Simulation summary

At the PBE level, cubic ordered ZnTe₀.₂₅Se₀.₇₅ (P4̄3m, #215) (external pressure of 8 GPa) shows a lattice constant a of 5.629 Å, a density of 5.829 g/cm³, a mean distance to the nearest neighbour of 2.423 Å, a shortest distance from Te to its first shell of neighbours of 2.529 Å, a longest distance from Te to its first shell of neighbours of 2.529 Å and a change in volume of -10.98 %. At the optB88-vdW level, orthorhombic ordered PtGe₀.₅Si₀.₅ (Pmn2₁, #31) shows a density of states within about 0.2 eV of the Fermi level of 0.235 states/eV per atom. According to PET-MAD-S 1.6 (machine-learned potential), tetragonal Ti₅C₂N₃ (I4/mmm, #139) (-1% (110) biaxial strain) has a volume of 9.7 Å³ per atom. At the LDA level, hexagonal MoSSe (P6̄m2, #187) shows a volume of 18.1 Å³ per atom. At the PBEsol level, hawleyite (cadmium monosulfide) (-0.5% (110) biaxial strain) shows a lowest optical phonon at the zone centre (negative if imaginary) of 236.0 cm⁻¹. At the PBEsol level, ScCu2InO4 (P-3m1) shows a hole mass (harmonic mean over directions) of 2.872 m_e. At the MACE-MPA-0 (machine-learned potential) level, Sn2Ge3Si3 (Cm) shows an energy of formation of 0.07 eV per atom. At the GW (G₀W₀@PBE) level, B3 aluminum monophosphide (+2.25% shear, axes [110] and [001]) shows a theoretical smallest direct gap of 3.961 eV. Experimentally, unstrained AlP (F-43m) has a smallest direct gap of 3.6 eV (298 K, at zone centre). At the HSE06@PBE level, tetragonal ordered Hf₀.₂₅Zr₀.₇₅O₂ (P4̄m2, #115) (uniaxial strain ε = -0.8% along [001]) shows a theoretical band gap of 6.10 eV. At the PBE+U level, buetschliite-type K₂MnSe₂O₆ shows a volume of 16.3 Å³ per atom. In the lab, K2MnSe2O6 (R-3m) shows a volume of 15.45 Å³/atom (diffraction). According to rev-vdW-DF2, tetragonal CdSn₃S₄ (P4mm, #99) (external pressure of 4 GPa) has a density of 5.872 g/cm³, a mean distance to the nearest neighbour of 2.725 Å, a shortest distance from Cd to its first shell of neighbours of 2.756 Å, a longest distance from Cd to its first shell of neighbours of 2.756 Å and a change in volume of -14.85 %. At the MACE-MPA-0 (machine-learned potential) level, cubic CaVO3 (Pm-3m) shows a volume of 11.5 Å³ per atom. At the PBEsol level, a 2D slab of indium(II) selenide (uniaxially strained in-plane by +1.2%, normal to a shortest lattice vector) shows an ionization potential of 5.96 eV. According to MACE-MPA-0 (machine-learned potential), monoclinic ordered CdSn₂S₁.₅Se₁.₅ (P2/m, #10) has a shear modulus (Hill average) of 18.25 GPa, a Young's modulus (Hill average) of 49.24 GPa, a Poisson's ratio (Hill average) of 0.349, a longitudinal speed of sound in a polycrystal of 3.721 km/s, a transverse speed of sound in a polycrystal of 1.791 km/s and an elastic Debye temperature of 204.7 K. According to PBEsol, β-disodium disulfide (remark: without LO-TO splitting) has a top optical phonon of 441 cm⁻¹. As measured, it has a highest zone-centre phonon of 450 cm⁻¹ (powder, Raman). At the rev-vdW-DF2 level, Bi4SeS (P3m1) shows an energy of formation of -0.19 eV per atom.